Computed values

Compound & Symmetry & Case & Method & Remark & Result & measured \\
\hline
Al2 As1 Ga2 Sb3 & P3m1 & - & r²SCAN+SOC & - & average DOS within approximately ±0.2 eV of the Fermi level 0.021 states/eV per atom & - \\
N5 Nb2 V1 Zr2 & P3m1 & - & PET-OMAD-S (machine-learned potential) & - & Voigt–Reuss–Hill shear modulus 163.9 GPa; VRH Young's modulus 409.6 GPa; elastic tensor component C11 478.6 GPa; elastic tensor component C12 147.3 GPa; elastic tensor component C13 145.2 GPa; elastic tensor component C33 639.7 GPa & - \\
O6 Sc1 Y3 & R-3 & - & HSE06 & - & formation energy from the elements -3.75 eV/atom & - \\
Ag4 Al1 & Immm & - & PET-OMAD-S (machine-learned potential) & - & cell volume per atom 16.3 A^3/atom & - \\
KTaO3 & Pm-3m & +0.75% biaxial strain in the (110) plane & HSE06 & - & theoretical minimum direct band gap 4.079 eV & unstrained KTaO3 (Pm-3m): smallest direct gap 4.35 eV (single crystal, spectroscopic ellipsometry) \\
Hg4 Mg1 S1 Te4 & I-4m2 & at 6 GPa & PET-OMat-S (machine-learned potential) & - & cell volume per atom 30.3 A^3/atom & - \\
Hf3 In1 Zn2 & P4/mmm & uniaxial [001] strain of +1%, laterally clamped & PBEsol & - & average DOS within approximately ±0.2 eV of the Fermi level 0.735 states/eV per atom; E_strain 0.833 meV/atom; uniaxial tensile stress (negative in compression) 1.625 GPa & - \\
Al1 I1 O6 Ra1 & P312 & - & r2SCAN & - & unit-cell parameter a 5.079 Å; c lattice constant 6.018 Å; theoretical density 5.878 g/cm³; average nearest-neighbor distance ⟨dNN⟩ 1.988 Å & - \\
Ni1 Si1 Ta1 & F-43m & under biaxial strain of +1% in the (001) plane & HISS & - & theoretical bandgap 0.00 eV & - \\
LuNa2GaS4 & I-4 & - & r2SCAN & without LO-TO splitting & highest Γ-point phonon frequency 355 1/cm & - \\
Ca1 Mg3 Se4 & Pm-3m & - & r2SCAN & - & cell volume per atom 22.0 A^3/atom & - \\
GeSi3 & P-4m2 & -1.5% biaxial strain in the (001) plane & optPBE-vdW & - & theoretical bandgap 0.35 eV & - \\
Ag1 B1 Co1 & P4/nmm & fixed MgCoB cell & HSE06 & - & average DOS within approximately ±0.2 eV of the Fermi level 0.338 states/eV per atom & - \\
Y3AsS2 & P-3m1 & - & PBEsol & - & bulk modulus 95 GPa & - \\
Ba3 O9 Pb1 Ta2 & P-3m1 & - & HSE06 & - & formation energy from the elements -2.77 eV/atom & - \\
As2 Hf1 Rh2 Zr1 & P-4m2 & - & PBEsol+U & - & lowest optical phonon frequency at Γ (imaginary shown as negative) 128.7 1/cm & - \\
stannite Cu2CdSiTe4 & I-42m & - & PET-OMAD-S (machine-learned potential) & without LO-TO splitting & highest Γ-point phonon frequency 346 1/cm & - \\
Al1 Ga3 Pd4 Y2 & Amm2 & - & HSE06 & - & theoretical bandgap 0.00 eV & - \\
ilmenite-type zinc metasilicate & R-3 & - & SevenNet-l3i5 (machine-learned potential) & - & cell volume per atom 9.3 A^3/atom & ZnSiO3 (C2/c): volume 11.05 Å³/atom (diffraction) \\
PdO2 & P-3m1 & - & SCAN+rVV10 & - & theoretical minimum direct band gap 1.755 eV & - \\
In1 Sn1 Te3 & P-31m & - & r²SCAN+D3(BJ) & - & cell volume per atom 34.5 A^3/atom & - \\
LuSc3N2O3 & Cm & - & r²SCAN+D3(BJ)-ATM & doubtful & directionally averaged hole effective mass (harmonic mean) 3.105 m₀ & - \\
SrCuSbF & P4/nmm & - & PET-MAD-S 1.6 (machine-learned potential) & - & formation energy from the elements -1.88 eV/atom & - \\
Cl6 Hg1 Mg1 Zn1 & Cm & - & LMBJ & doubtful & directionally averaged hole effective mass (harmonic mean) 1.524 m₀ & - \\